Calculated properties

crystal  symmetry  system  experimental value  theory  result
cubic Laves phase ZrMo2  -  -  bulk modulus = 200.4 GPa  PET-MAD, Reuss's bound at 300 K, on a structure that the potential relaxed and DFT didn't  incompressibility 135 GPa
Tb3Fe5O12  Ia-3d  -  -  PBE  enthalpy of formation -2.17 eV/atom
Tl3AsSe3  R3m  on the r2SCAN+rVV10 structure  band gap = 1.3 eV  DD-RSH-CAM with spin-orbit coupling  calculated minimum direct energy gap 0.90 eV
InBr3  C2/m  -  -  HSEsol  calculated minimum direct energy gap 4.02 eV
rock-salt CeS  -  -  -  PBE+D3  rigidity modulus μ of the isotropic aggregate 55.1 GPa; isotropic modulus of elasticity E 138 GPa; isotropic Poisson ratio ν 0.257; second-order elastic constant C11 265 GPa; second-order elastic constant C12 10.1 GPa; second-order elastic constant C13 10.1 GPa
AgBiP2S6  P-1  -  band gap = 1.7 eV (powder, 295 K, diffuse reflectance)  optB86b-vdW  calculated band gap 1.09 eV
erlichmanite (OsS2)  -  -  formation enthalpy = -35 kcal/mol (298 K)  r2SCAN+rVV10, corrected for spin-orbit coupling  enthalpy of formation -0.51 eV/atom
rhombohedral Sb  R-3m  -  shear modulus = 19.3 GPa, Young's modulus = 77.9 GPa (as-cast), Poisson's ratio = 0.25 (α-As type), C11 = 101.3 GPa (single crystal, 295 K), C12 = 32.2 GPa (α-As type), C13 = 26.4 GPa (single crystal, 298 K)  HSEsol  rigidity modulus μ of the isotropic aggregate 33.0 GPa; isotropic modulus of elasticity E 79.2 GPa; isotropic Poisson ratio ν 0.201; second-order elastic constant C11 111 GPa; second-order elastic constant C12 26.1 GPa; second-order elastic constant C13 25.4 GPa